Simulation summary

Ni₂AgIO₆ (R3, rhombohedral), ε_biax = -1% in the (0001) plane / HSE06 (remark: not the ground state) / lattice parameter a 5.208 Å / length of lattice vector c 14.67 Å / theoretical density 6.480 g/cc / avg. NN distance rNN 1.950 Å / distance from nickel to the closest atom in its first coordination shell 1.999 Å / largest Ni–ligand distance in the first coordination shell 2.225 Å
AlNbTiC (P-3m1, trigonal), P-3m1 chemical order, 0% hetero-pairs / r²SCAN / lattice parameter a 3.079 Å / length of lattice vector c 13.86 Å / theoretical density 5.249 g/cc / avg. NN distance rNN 2.329 Å
SnAu₂Mn (Fm-3m, cubic), under uniaxial strain of +0.75% in the [111] direction / PBEsol / lattice parameter a 6.599 Å / theoretical density 13.12 g/cc / avg. NN distance rNN 2.850 Å / distance from manganese to the closest atom in its first coordination shell 2.849 Å / largest Mn–ligand distance in the first coordination shell 2.885 Å / mean ε_trans -0.288 %
USrBa₂O₆ (R-3, rhombohedral) / r²SCAN / lattice parameter a 6.332 Å / length of lattice vector c 15.07 Å / theoretical density 6.631 g/cc / avg. NN distance rNN 2.241 Å
C22H8S6 (P-1) / r²SCAN+D3(BJ) / lattice parameter a 3.865 Å / unit-cell edge length b 14.16 Å / length of lattice vector c 16.53 Å / theoretical density 1.799 g/cc / avg. NN distance rNN 1.312 Å / distance from hydrogen to the closest atom in its first coordination shell 1.081 Å [experiment: a = 3.894, b = 14.334, c = 16.551 Å (single crystal, 298 K, single-crystal X-ray diffraction, on the paper's own axes)]
PdGa2F8 (C2/m), at 2 GPa / r²SCAN+rVV10 / lattice parameter a 11.11 Å / unit-cell edge length b 5.115 Å / length of lattice vector c 4.671 Å / theoretical density 5.407 g/cc / avg. NN distance rNN 1.871 Å / distance from gallium to the closest atom in its first coordination shell 1.773 Å
In5PAs4 (I4/mmm) / r²SCAN / lattice parameter a 3.988 Å / length of lattice vector c 28.32 Å / theoretical density 6.672 g/cc / avg. NN distance rNN 2.797 Å
C3H3BrN2S3 (P21/m), -1% biaxial strain in the (001) plane / r²SCAN+D3(BJ) / lattice parameter a 6.958 Å / unit-cell edge length b 6.735 Å / length of lattice vector c 8.330 Å / theoretical density 2.098 g/cc / avg. NN distance rNN 1.379 Å / distance from sulfur to the closest atom in its first coordination shell 1.635 Å
carbon dioxide (C2/c, monoclinic), P = 1.5 GPa / r²SCAN+D3(BJ) / lattice parameter a 5.834 Å / unit-cell edge length b 5.892 Å / theoretical density 1.832 g/cc / avg. NN distance rNN 1.159 Å / distance from carbon to the closest atom in its first coordination shell 1.159 Å / largest C–ligand distance in the first coordination shell 1.159 Å [experiment: CO2 (cubic, Pa-3) at ambient pressure: density = 1.56 g/cm³ (194 K)]
BiIn2FeO6 (R3) / HSE06 (remark: not the ground state) / lattice parameter a 5.510 Å / length of lattice vector c 14.69 Å / theoretical density 7.615 g/cc / avg. NN distance rNN 2.092 Å
Sm3VBi5 (P63/mcm) / PBE / lattice parameter a 9.529 Å / length of lattice vector c 6.528 Å
SnPb₂SrTe₃S (Pm, monoclinic), under uniaxial strain of -1% in the [100] direction / HSE06 / lattice parameter a 7.831 Å / unit-cell edge length b 4.496 Å / length of lattice vector c 7.960 Å / theoretical density 6.436 g/cc / avg. NN distance rNN 3.017 Å / distance from sulfur to the closest atom in its first coordination shell 2.794 Å